DFT results

compound	space group	system	expt.	method	remark	result
Cr2KO4	Pmmn	-	-	r2SCAN+rVV10	-	ρ 3.77 g/cm3; decomposition energy (negative if stable) 41 meV atom⁻¹; cohesive energy of the solid 5.13 eV/atom; DOS(E_F) 0.55 per eV per atom
Cu4Dy3Ge4	Immm	-	-	GGA-PBE	4f moments left out	net magnetic moment μ 0.00 Bohr magnetons per atom
KSnAs	P63mc	-	-	r2SCAN+rVV10	-	shear modulus 20 GPa; elastic modulus (E) 49 GPa
Sb (antimony)	P63/mmc	-	Sb (amorphous, IV explosive): formation enthalpy = 2.54 kcal/mol, or 0.11 eV/atom (298 K)	GGA-PBE	-	formation energy from the elements 0.28 eV/atom
MnNaF4	I-42m	-	-	r2SCAN+U+rVV10	-	ρ 3.54 g/cm3; decomposition energy (negative if stable) 26 meV atom⁻¹
CuK2CsO2	I4/mmm	-	-	r²SCAN	-	volume 22.4 Å³ per atom
W2HI2Br3	Ama2	-	-	r2SCAN+U+rVV10	-	formation energy from the elements -0.30 eV/atom
ZnMg2F6	P42/mnm	-	-	GGA-PBE	-	formation energy from the elements -3.11 eV/atom
NiTiAs	Pnma	-	-	GGA-PBE	-	net magnetic moment μ 0.00 Bohr magnetons per atom
ThMgN2	R-3m	-	-	HSE06+D3	-	formation energy from the elements -1.31 eV/atom
GaAgRb2Br6	I4/m	-	-	HSE	-	computed minimum direct band gap 1.47 eV
Ni4Fe4Ge3O16	Pm	-	-	r²SCAN	-	computed band gap 0.46 eV
Zn2CaN2	Ibca	-	Zn2CaN2 (crystalline Zn2CaN2, P-3m1): band gap = 1.9 eV (powder, 300 K, optical absorption)	HSE	-	computed minimum direct band gap 1.46 eV
Ac4Pd5Bi	R-3m	-	-	GGA-PBE	-	formation energy from the elements -0.70 eV/atom
PbSrP2Se6	P21	-	-	r2SCAN+rVV10	-	computed band gap 2.38 eV
ZnS2O7 (zinc disulfate)	C2	-	-	HSE	-	computed minimum direct band gap 6.94 eV; ρ 3.28 g/cm3; decomposition energy (negative if stable) 32 meV atom⁻¹
HgTl2O2	C2/m	-	-	rev-vdW-DF2	-	net magnetic moment μ 0.00 Bohr magnetons per atom
CrCuKF6	I-4m2	-	-	r²SCAN	-	computed band gap 0.66 eV
AuCuF5	P-1	-	-	r²SCAN	-	net magnetic moment μ 0.00 Bohr magnetons per atom
CrMgRb2F6	P4/mmm	-	-	r2SCAN+U	-	ρ 4.22 g/cm3; decomposition energy (negative if stable) 38 meV atom⁻¹
Li2S	Pnma	-	-	TASK	-	computed E_g,dir^TASK − E_g,fund^TASK 0.22 eV
RbY2CuS6	C2/m	-	-	r2SCAN+rVV10	-	formation energy from the elements -1.52 eV/atom
La3Ba5As6	P1	non-spin-polarized	-	r²SCAN	-	formation energy from the elements -1.48 eV/atom
ScC6	R-3m	-	-	r²SCAN	-	net magnetic moment μ 0.00 Bohr magnetons per atom
LuSF	P-3m1	-	-	GGA-PBE	-	net magnetic moment μ 0.00 Bohr magnetons per atom
V2LiF6	R3	-	-	r2SCAN+U	-	energy difference ΔE = E(AFM) − E(FM) with both states in the same structure 8.7 meV per magnetic atom; change in E_AFM − E_FM per 1% volume expansion -0.23 meV per magnetic atom; relative volume excess of the ferromagnetic state over the antiparallel spin state -0.11 %; FM/AFM ratio of local magnetic moment magnitudes 1.00
SiAs2S5	C2	-	-	HSE	-	computed band gap 3.32 eV
Nb5Se4	I4/m	-	-	r2SCAN+rVV10	-	volume 18.7 Å³ per atom
Hf2FeCoAs2	I-42d	-	-	GGA-PBE	-	formation energy from the elements -0.62 eV/atom
GaLaTeO6	P312	-	-	r2SCANh	-	net magnetic moment μ 0.00 Bohr magnetons per atom
WTiC2	P63/mmc	-	-	r²SCAN	-	ρ 10.08 g/cm3; cohesive energy of the solid 7.35 eV/atom; DOS(E_F) 0.09 per eV per atom
UNF	P4/nmm	-	-	r²SCAN	-	net magnetic moment μ 0.00 Bohr magnetons per atom